Simulation summary

rhombohedral AlGaO₃ in R3c, no. 161 / GW (G₀W₀@PBE) / calculated VBM–CBM gap 5.74 eV [observed: AlGaO3 (alloy, R-3c): band gap 6.45 eV (film, XPS energy-loss onset)]
monoclinic NiCo₂RuSi₈ in Cm, no. 8 / MACE-MPA-0 (machine-learned potential) / frequency of the lowest Γ-point optical mode (negative values denote imaginary frequencies) 84.92 cm-1
tetragonal TiSnSr₂O₆ in I4/m, no. 87 / PBEsol / calculated direct gap Eg,dir 3.089 eV
BiSrO₂F, 2D sheet / PBEsol / electron affinity χ 3.36 eV
cubic Ba₄Se₃O in Pm3̄m, no. 221 / PBE (remark: without LO-TO splitting) / ω_max(Γ) 135 cm-1
trigonal MnPt₂Se₃ in P3̄m1, no. 164 / PET-OMat-S (machine-learned potential) / formation energy -0.28 eV per atom
MoSe2, sheet, +1% uniaxial strain along a shortest lattice vector, other dimensions held / PBEsol (remark: without LO-TO splitting) / ω_max(Γ) 354 cm-1
MoTe₂ (molybdenum ditelluride), 2D sheet, +4.5% uniaxial strain in its plane, at right angles to a shortest lattice vector, other dimensions held / HSE06@PBE / ionisation energy 5.01 eV